brookite TiO2 (space group Pbca)
functional: HSE06
net magnetic moment μ: 0.00 μB per atom

Gd3YO6 (space group Ia-3)
functional: HSE06, on the structure from r2SCAN, of the electrons alone, at long wavelengths
index of refraction: 1.918
birefringence Δn: 0.000

B2 PdCu (space group Pm-3m)
functional: r2SCAN, from the optical spectrum
intraband plasma frequency: 6.04 eV

ordered ZnSe0.8S0.2 (space group I-4)
functional: r2SCAN+rVV10
volumetric mass density: 5.14 g/cc
ΔE vs. competing phases: 3 meV atom⁻¹
cohesive energy (E_coh): 3.07 eV/atom

NdCuOTe (space group P4/nmm), (001) surface plane
functional: r2SCAN+rVV10
surface energy: 0.88 J m-2

C6ON4 (space group P21/c)
functional: HSE06+D3
calculated minimum direct band gap: 6.06 eV
volumetric mass density: 1.45 g/cc
ΔE vs. competing phases: 787 meV atom⁻¹

molybdenum ditelluride (MoTe2) (space group R3m)
functional: HSE06+D3
calculated minimum direct band gap: 1.66 eV
volumetric mass density: 8.43 g/cc
ΔE vs. competing phases: 8 meV atom⁻¹
experiment: MoTe2 (P63/mmc): smallest direct gap 1.06 eV (roughly, as the A exciton's energy, at an unstated temperature, by spectroscopic ellipsometry, on exfoliated multilayer flakes); MoTe2 (hexagonal, P63/mmc): density 7.7 g/cm³ (298 K)

(H3O)2TiF6 (space group P4_12_12)
functional: r2SCAN+rVV10
atomic volume: 9.4 A^3/atom

Zr3PdC (space group Cmcm), (010) surface plane
functional: r2SCAN
vacuum work function: 3.68 eV

Ti3Os2Zn (space group P4/mmm)
functional: r2SCAN
bulk modulus B: 203 GPa

NbV3O8 (space group Cmmm)
functional: r2SCAN+U
enthalpy of formation: -2.64 eV/atom

tin(IV) sulfide (SnS2) (space group P4_2/nmc)
functional: r2SCAN+rVV10
atomic volume: 25.8 A^3/atom